DFT results

formula, symmetry, system, functional, remark, result, experiment
Mo2S3Se, "Cm, monoclinic", "two-dimensional structure, 4 layers", HSE06@PBE, -, calculated smallest direct gap 1.074 eV, -
ZrNbC2 (11-20), "R-3m, rhombohedral", 9.7 Å film, PBE, -, work function 3.5 eV, -
MnNiAs (110), "F-43m, cubic", 10.0 Å film, LDA, -, density of states within about 0.2 eV of the Fermi level 0.408 states/eV per atom; largest spin moment on one atom 4.028 μB, -
TiTaGe2Si2, C2, -, WC, -, density of states within about 0.2 eV of the Fermi level 0.301 states/eV per atom, -
antifluorite Li2Se, Fm-3m, "(111) surface, 13.7 Å film", PBE+D3, -, calculated smallest direct gap 3.256 eV, -
Sn3SiC4, "P-43m, cubic", -, LDA, -, electron effective mass 0.57 m_e, -
MoReS2Te2, "Imm2, orthorhombic", -, PBE, -, density of states within about 0.4 eV of the Fermi level 0.414 states/eV per atom, -
Bi4Se4IBr3, "Pm, monoclinic", -, rev-vdW-DF2, -, electron effective mass 0.31 m_e, -
MgHg2Te3 (100), "I-4m2, tetragonal", 4.6 Å film, r2SCAN, -, electron affinity 3.7 eV, -
LaYO3, P3m1, "Zr substituting for Y, 1 in 6", PBE, doubtful: it includes the strain energy of another functional's geometry, substitution energy 2.3 eV, -
rock-salt GeS, "Fm-3m, cubic", -, MACE-MPA-0 (machine-learned potential), -, volume 20 Å³/atom, GeS (Pnma): volume 20.48 Å³/atom (diffraction)
MgInAlO4, R3m, "neutral In-on-Mg antisite, 28-atom cell", PBEsol, -, calculated widest gap near the Fermi level 2.254 eV; calculated gap between filled and empty levels 0.000 eV, -
CsTlF3, "Fm-3m, cubic", -, PBE, -, volume 23 Å³/atom, -
C15 Be2Ta, -, -, PBE, -, density of states within about 0.4 eV of the Fermi level 0.649 states/eV per atom, -
Cu2CaO2, I41/amd, "N substituting for O, 12.5% N", PBEsol, -, net spin moment of the cell 1 μB; largest spin moment on one atom 0.213 μB, -
Cs3Bi2Br9, "P-3m1, trigonal", -, AM05, -, calculated band gap 2.4 eV, "optical gap 2.66 eV (powder, diffuse reflectance)"